When CsBaSb in P4/nmm, tetragonal is calculated with mBEEF, the calculated bandgap is 1.7 eV. When Ga2SbAs in P3m1 (3 + 3 superlattice) is calculated with PBEsol, the average volume per atom is 26 Å³ per atom. We ran PBEsol on a sheet of Sb2S2Te and found that its ionization potential is 5.8 eV. When PbFCl-type lanthanum fluoride selenide in P4/nmm, tetragonal is calculated with HSE06, the calculated bandgap is 2.0 eV. In experiments on it, the band gap is 2.2 eV. When PbSeS in P4/nbm, tetragonal ((2,2) superlattice) is calculated with vdW-DF2, the electronic density of states near the Fermi level (within about 0.4 eV) is 0.055 states/eV per atom. We ran MACE-MPA-0 (machine-learned potential) on MgP2 in I4_122, tetragonal and found that its C44 is 18.77 GPa, its Γ-point frequency of the computational cell's topmost phonon branch is 347.9 cm⁻¹ and its ν (Hill average) is 0.371. When FeIr4ZnGa2 in P4/mmm, tetragonal is calculated with HSE06, the total magnetic moment per atom is 0.6 μB/atom. When Ta4WRu3 in P4/mmm, tetragonal is calculated with HISS+SOC, the average volume per atom is 16 Å³ per atom. When MgGeSbAs in I2_12_12_1, orthorhombic ((1,1) superlattice) is calculated with HSE06, the directionally averaged hole effective mass (harmonic mean) is 0.167 m0. When CsRbKCu3AsP in R3m, rhombohedral ((1,1) superlattice) is calculated with TASK, the calculated bandgap is 2.2 eV. When ScHBr2 in P6_3/mmc, hexagonal is calculated with r2SCAN+D3(BJ), the average volume per atom is 19 Å³ per atom. We ran HSE06 on NaLaNiCuAs2 in P-6m2, hexagonal ((2,2) superlattice) and found that its K_0 is 53 GPa. When LaRuIrAsSi in P4mm, tetragonal ((1,1) superlattice) is calculated with WC, the electronic density of states near the Fermi level (within about 0.4 eV) is 0.495 states/eV per atom. When Mg4NiPdAl2 in P-6m2, hexagonal ((1,1) superlattice) is calculated with PBEsol, the E_f is -0.4 eV per atom. When Mg2Hg4S4TeSe in Cm, monoclinic is calculated with PET-OMat-S (machine-learned potential), the E_f is -0.5 eV per atom. When NiPdAl in P4/mbm, tetragonal ((1,1) superlattice) is calculated with r²SCAN, the average volume per atom is 13 Å³ per atom. We ran PBEsol on Ti2Ru3Sb2 in R3m, rhombohedral and found that its average volume per atom is 17 Å³ per atom. We ran OFR2 on La2ScGaC in P4/mmm, tetragonal and found that its electronic density of states near the Fermi level (within about 0.4 eV) is 0.633 states/eV per atom. When La2PdPtGa2N2 in P-4m2, tetragonal ((1,1) superlattice) is calculated with BEEF-vdW, the electronic density of states near the Fermi level (within about 0.4 eV) is 0.346 states/eV per atom. When Pb2Sn2TeSSe2 in Cm, monoclinic ((1,1) superlattice) is calculated with GLLB-SC, the calculated bandgap is 1.2 eV. When KGaOTe in Pmm2, orthorhombic is calculated with r²SCAN, the unit cell dimension a is 3.213 Å, the cell length b is 4.961 Å, the unit-cell edge length c is 6.446 Å, the crystallographic density D_x is 4.079 g/cm^3, the mean nearest-neighbour distance is 2.321 Å and the average distance between Te and its 2 nearest neighbours is 2.750 Å. We ran MVS on InNbO4 (indium niobate) in Cmcm, orthorhombic and found that its directionally averaged hole effective mass (harmonic mean) is 1.382 m0. We ran PBEsol+DMFT on Au2MnRhS4 in P2, monoclinic ((1,1) superlattice) and found that its calculated bandgap is 0.0 eV. We ran r²SCAN on HfMn2Co2Zn in Imm2, orthorhombic ((1,1) superlattice) (remark: not the ground state; doubtful: it relaxed to a cell whose proportions differ from the given one's by over 8%) and found that its total magnetic moment per atom is 1.4 μB/atom. We ran MACE-MPA-0 (machine-learned potential) on Hf2CrCd in P4/mmm and found that its E_f is 0.0 eV per atom. When Pt3Rh3Mg4In2 in Pmma, orthorhombic ((2,2) superlattice) is calculated with r²SCAN, the average distance between Pt and its 8 nearest neighbours is 2.748 Å. We ran r²SCAN on NiPtCu6 in I4mm, tetragonal ((1,1) superlattice) and found that its electronic density of states near the Fermi level (within about 0.4 eV) is 0.378 states/eV per atom. When Tl2Ag2SeS in P2_1/m, monoclinic ((2,2) superlattice) is calculated with PBEsol (remark: doubtful: the gap is so narrow that the bands may be inverted), the directionally averaged hole effective mass (harmonic mean) is 0.677 m0. We ran HSE06 on K2Na2PoTe in P4mm (1 + 1 superlattice) and found that its calculated bandgap is 2.3 eV. We ran vdW-DF2 on ZrSnS2TeSe in Pm (1 + 1 superlattice) and found that its electronic density of states near the Fermi level (within about 0.4 eV) is 0.232 states/eV per atom. When Hf3Zr3PtPd in R-3 (2 + 2 superlattice) is calculated with r²SCAN, the E_f is -0.4 eV per atom. We ran PBEsol on a sheet of PbAt2 (bilayer, 180° twist, At on top of At) and found that its ionization potential is 5.7 eV.